Computed values

Task: estimate the PBEsol result for Pb4Sn2P2O13 [No. 44].
Answer: cell volume per atom 12.4 Å³/atom

Q: What does SevenNet-0 (machine-learned potential) give for WMoN2 [Cc] (-3% biaxial strain in the (001) plane)?
A: The cell volume per atom is 9.9 Å³/atom.

Task: estimate the PBEsol result for PtNiCu2Al4 [Pmmm] (-2% biaxial strain in the (001) plane).
Answer: electronic density of states near the Fermi level (within about 0.2 eV) 0.259 states/eV per atom, strain energy 3.082 meV per atom and avg. in-plane stress (+ = tension) -1.250 GPa

Task: estimate the PBE+D3(BJ) result for LiGaSSe [No. 156] (+2% biaxial strain in the (0001) plane).
Answer: ε⊥ (normal to the (0001) plane) -1.010 %

Q: What does PBE give for EuSnN2 [No. 156] (+1.6% biaxial strain in the (0001) plane, other dimensions held)?
A: The computed E_gap is 0.00 eV.

When unstrained TiN (rock-salt (B1), Fm-3m) is measured, the band gap is 0 eV (a metal, no gap).
Task: estimate the PBEsol result for rock-salt TiN [Fm-3m] (+1.5% uniaxial strain along [110], other dimensions held).
Answer: computed E_gap 0.00 eV

Q: What does PBE give for RuCoNiSi6 [No. 156] (-1.5% biaxial strain in the (0001) plane)?
A: The ε⊥ (normal to the (0001) plane) is 1.832 %.

Task: estimate the PET-MAD-S 1.6 (machine-learned potential) result for Sc3CoC4 [No. 71] (+2% biaxial strain in the (001) plane).
Answer: strain energy 9.237 meV per atom and avg. in-plane stress (+ = tension) 6.534 GPa

Task: estimate the PBE result for ZnGeO2 [No. 36].
Answer: directional harmonic mean hole mass ⟨1/mh*⟩⁻¹ 0.700 m0

Task: estimate the rev-vdW-DF2 result for InB3N2P2 [P3m1].
Answer: crystal density 3.538 g/cc, average distance from each atom to its closest neighbor 1.861 Å, unit cell dimension a 3.109 Å, c-axis length 13.30 Å and In-site bond length averaged over the 3 nearest neighbours 2.034 Å

Q: What does LDA give for NiTi [No. 123]?
A: The electronic density of states near the Fermi level (within about 0.2 eV) is 1.191 states/eV per atom, the mean magnitude of the group velocity on the Fermi surface is 3.619 10⁵ m/s and the energy relative to the CsCl-type phase is 0.38 meV per atom.

As measured, Mn3Pt (Pm-3m) has an ordered moment of 3 μB (for Mn, 77 K, neutron powder diffraction).
Task: estimate the PBEsol result for Mn3Pt [Pm-3m] (remark: not the ground state).
Answer: electronic density of states near the Fermi level (within about 0.2 eV) 1.206 states/eV per atom, mean magnitude of the group velocity on the Fermi surface 3.544 10⁵ m/s, spin polarization around the Fermi energy 15.23 % and maximum site-projected spin moment 0.517 μ_B